DFT results

* Ag3Te2 (silver telluride) [P4mm]: HSE06 (remark: without LO-TO splitting) top zone-centre optical mode 150 cm^-1
* YTi2Ge2 [I4/mmm]: LDA (remark: without LO-TO splitting) top zone-centre optical mode 298 cm^-1
* Al2B3P5 [Imm2]: r²SCAN (remark: without LO-TO splitting) top zone-centre optical mode 728 cm^-1
* Ti2CAs [P63/mmc]: SevenNet-0 (machine-learned potential) (remark: without LO-TO splitting) top zone-centre optical mode 494 cm^-1
* Cs2LiAuF6 (cesium lithium gold fluoride) [I4/mmm], [110]–[001] shear strain: +4.5%: GGA-PBEsol (remark: without LO-TO splitting) top zone-centre optical mode 585 cm^-1
* SnSi3 (tin silicide) [R-3m], (0001)-plane biaxial strain: -1.5%: r²SCAN (remark: without LO-TO splitting) top zone-centre optical mode 493 cm^-1
* YNbO4 [C2/m]: GGA-PBEsol (remark: without LO-TO splitting) top zone-centre optical mode 836 cm^-1 [experiment: YNbO4 (M fergusonite (monoclinic), C2/c): highest zone-centre phonon = 815 cm⁻¹ (powder, Raman-active modes only, Raman spectroscopy)]
* Cu2ZrCl6 (copper zirconium chloride) [R3]: rVV10 (remark: without LO-TO splitting) top zone-centre optical mode 309 cm^-1
* CsI2 (cesium iodide) [C2/m]: HSE06 (remark: without LO-TO splitting) top zone-centre optical mode 170 cm^-1
* wurtzite zinc oxide [P63mc], (10-10)-plane biaxial strain: -2%: Tersoff (force field) (remark: without LO-TO splitting) top zone-centre optical mode 715 cm^-1 [experiment: ZnO (P63mc): highest zone-centre phonon = 552 cm⁻¹ (the silent B1 mode, at 10 K, by inelastic neutron scattering, on a single crystal)]
* Ca2Ni3As (calcium nickel arsenide) [R-3m]: GGA-PBEsol (remark: without LO-TO splitting) top zone-centre optical mode 244 cm^-1
* Hf3TaN (hafnium tantalum nitride) [Pm-3m]: SOGGA (remark: without LO-TO splitting) top zone-centre optical mode 554 cm^-1